Calculated properties

HSE06 gives IrCo3Sc2 (R-3m, rhombohedral) a bulk modulus B of 193 GPa.
PBEsol gives AuScBaTe3 (P21/m, monoclinic) a bulk modulus B of 37 GPa.
optB86b-vdW gives HfS (I41md, tetragonal) a mean atomic volume of 17.0 A^3/atom.
PBEsol gives RuTiO3 (R-3, rhombohedral) a mean atomic volume of 10.2 A^3/atom.
SevenNet-0 (machine-learned potential) gives InZnSr4 (P4/mmm, tetragonal) a lowest ω_opt(Γ) (< 0 if imaginary) of 19.26 cm⁻¹.
r2SCAN gives Zn3Cd3S2Te4 (P3m1, trigonal) a formation enthalpy of -0.60 eV per atom.
SevenNet-0 (machine-learned potential) predicts that SnSc2Sb (R-3m, rhombohedral) (using the Sc2SnAs cell parameters) (remark: without LO-TO splitting) has a top zone-centre optical mode of 248 cm⁻¹.
Vashishta (force field) gives α-quartz SiO2 (P3221, trigonal) a mean atomic volume of 12.6 A^3/atom. Experiment gives SiO2 (P3221) a volume of 12.56 Å³/atom (298 K, diffraction).
HSE06 gives Sc3InGaN5 (Imm2) a mean atomic volume of 11.2 A^3/atom.
HSE06 gives Al4InSbAs4 (R3m, rhombohedral) ((11-20)-plane biaxial strain: +1%, cell clamped out of plane) (remark: without LO-TO splitting) a top zone-centre optical mode of 373 cm⁻¹.
r2SCAN gives Ca3Na3AsSb2 (P-62m, hexagonal) a mean atomic volume of 27.4 A^3/atom.
r²SCAN+rVV10 predicts that CdSbP (P3m1, trigonal) has a lowest ω_opt(Γ) (< 0 if imaginary) of 93.45 cm⁻¹.
HSEsol+SOC predicts that MgHgBeS3 (Imm2) (-4.5% biaxial strain in the (001) plane, other dimensions held) has a lowest ω_opt(Γ) (< 0 if imaginary) of 11.49 cm⁻¹.
SevenNet-0 (machine-learned potential) gives Pd2NbCd (P4/mmm, tetragonal) a bulk modulus B of 139 GPa.
r²SCAN+D3(BJ) predicts that NbAgNa2O4 (I-42m, tetragonal) has a directional harmonic mean hole mass ⟨1/m_h*⟩⁻¹ of 2.203 m₀.
r²SCAN-L gives MoHfGe4 (C2/m, monoclinic) a density of electronic states g(E) within roughly 0.2 eV on either side of the Fermi level of 0.311 states/eV per atom.